Computed values

compound; symmetry; case; observed; method; result
ZrSiCSn; Pmm2; on the lattice of GeSiCSn; -; r2SCAN; "mean nearest-neighbour distance 2.098 Å; average distance from the Zr site to its 2 nearest neighbors 2.544 Å"
CuAlTe2; P3m1; -; CuAlTe2 (I-42d): band gap = 2.06 eV; B3LYP; computed minimum direct band gap 0.291 eV
ZnCdTe2; R3m; -; -; bond-order (force field); volume 30.7 Å³ per atom
Al2GaP2As; P3m1; -; -; PBEsol; volume 21.1 Å³ per atom
Pb2BiTaS6; C2/m; -; -; SevenNet-l3i5 (machine-learned potential); "shear modulus (VRH average) 12.61 GPa; Hill-averaged Young's modulus 35.07 GPa; polycrystalline Poisson's ratio ν (Hill average) 0.390; polycrystalline longitudinal elastic wave velocity v_l 3.292 km s⁻¹; S-wave velocity of the polycrystalline material 1.397 km s⁻¹; elastic Debye temperature θ_D 159.5 K"
VF2; P42/mnm; +1% biaxial strain in the (001) plane; unstrained VF2 (P42/mnm): volume = 12.44 Å³/atom (diffraction); PBE+U; volume 13.4 Å³ per atom
AuCo4Al5; Cm; -; -; PBEsol; "calculated density 7.112 g/cc; mean nearest-neighbour distance 2.407 Å; a-axis lattice constant 11.85 Å; b 3.983 Å; c-axis lattice parameter 6.688 Å; interaxial angle β in the conventional cell 122.9 deg"
Pd11Ni2Ga3Al2; C2/m; -; -; PBE; computed E_CBM − E_VBM over the mesh k-points only (may exceed the true E_g, taken as 0 if below 0.1 eV) 0.00 eV
FeI2; -; nanosheet; -; PBE; WF 4.94 eV
Pd6GeSi2; P-6; -; -; PET-MAD-S 1.6 (machine-learned potential); "shear modulus (VRH average) 41.57 GPa; Hill-averaged Young's modulus 115.0 GPa; c11 224.1 GPa; c12 147.2 GPa; c13 150.0 GPa; c33 165.8 GPa"
GaAlS3; R-3; -; -; PBEsol; elastic Debye temperature θ_D 428.0 K
Al7As4Sb3; R3m; +1% biaxial strain in the (0001) plane; -; PBE; "direction-averaged hole mass m_h (harmonic mean) 0.232 m_0; strain energy E_s 2.029 meV atom⁻¹; average in-plane stress (σ_xx + σ_yy)/2 (tensile > 0) 1.238 GPa"
TlGaAlP3; Imm2; -; -; HSE06@PBE; computed E_gap 1.62 eV
NiV2O6; P-1; +2% uniaxial strain along [001]; -; PBEsol; "d_max from V to its first coordination shell 2.001 Å; mean ε_trans -0.522 %"
Cd5ZnS5Se; P2; -1.5% uniaxial strain along [001]; -; LDA; direction-averaged hole mass m_h (harmonic mean) 0.260 m_0
NaAg4Sb2; R-3m; +1.5% uniaxial strain along [1-100]; -; PBEsol; "a-axis lattice constant 4.677 Å; c-axis lattice parameter 24.62 Å; calculated density 7.556 g/cc; mean nearest-neighbour distance 2.857 Å; shortest center-to-vertex distance in the Ag coordination polyhedron 2.769 Å; d_max from Ag to its first coordination shell 3.515 Å"